Simulation summary

The (100) surface plane of monoclinic GeSiN₂O in P2₁ (19.2 Å film) was studied in DFT-LDA, where its conduction band minimum below the vacuum level equals 4.19 eV.

Within GGA-PBE, a sheet of monoclinic WMo₂S₆ in Cm (1 layer) is found to have a conduction band minimum below the vacuum level of 3.94 eV.

A sheet of Si₄H (with Cl for the outermost H) was studied in SCAN, where its conduction band minimum below the vacuum level equals 4.90 eV.

The (0001) surface of A-type Y2O3 in P-3m1 (17.7 Å film) was studied in r²SCAN, where its conduction band minimum below the vacuum level equals 1.80 eV. In the lab, Y2O3 (Ia-3) shows an electron affinity of 1.84 eV.

The (010) surface of marcasite-type RuSb2 in Pnnm (6.7 Å film) was studied in HSEsol (remark: doubtful: the step to a band edge, which was taken from another method's bands, may not hold here), where its conduction band minimum below the vacuum level equals 4.95 eV.

The (100) surface plane of orthorhombic Li₂VAlO₄ in Pmmn (4.0 Å film) was studied in GGA-PBEsol, where its conduction band minimum below the vacuum level equals 2.18 eV.

The (001) surface of Li2HOI in Pnma (6.5 Å film) was studied in HSE06@PBE, where its conduction band minimum below the vacuum level equals 1.77 eV.

A sheet of In3Se2S in Cm (2 layers) was studied in PBE+D3(BJ) (remark: doubtful), where its conduction band minimum below the vacuum level equals 4.49 eV.

The (112̄0) surface plane of rhombohedral yttrium orthoaluminate in R3̄c (10.6 Å film) was studied in GGA-PBEsol, where its conduction band minimum below the vacuum level equals 2.64 eV.

A sheet of orthorhombic Sn₃ZnO₄ in Pmm2 (1 layer) was studied in HSE06@PBE (remark: doubtful), where its conduction band minimum below the vacuum level equals 2.14 eV.

A sheet of monoclinic ZrPtSe₄ in P2/m (4 layers) was studied in PBE+D3(BJ) (remark: doubtful: the cells may differ in a second way, such as a distortion that only some of them made, so their differences needn't come from the stated change), where its conduction band minimum below the vacuum level equals 4.82 eV.

Within DFT-LDA, the (100) surface plane of beta-gallium oxide in C2/m (11.8 Å film) is found to have a conduction band minimum below the vacuum level of 4.93 eV. When it is measured, the electron affinity is 4 eV (single crystal, (100) face, photoemission spectroscopy).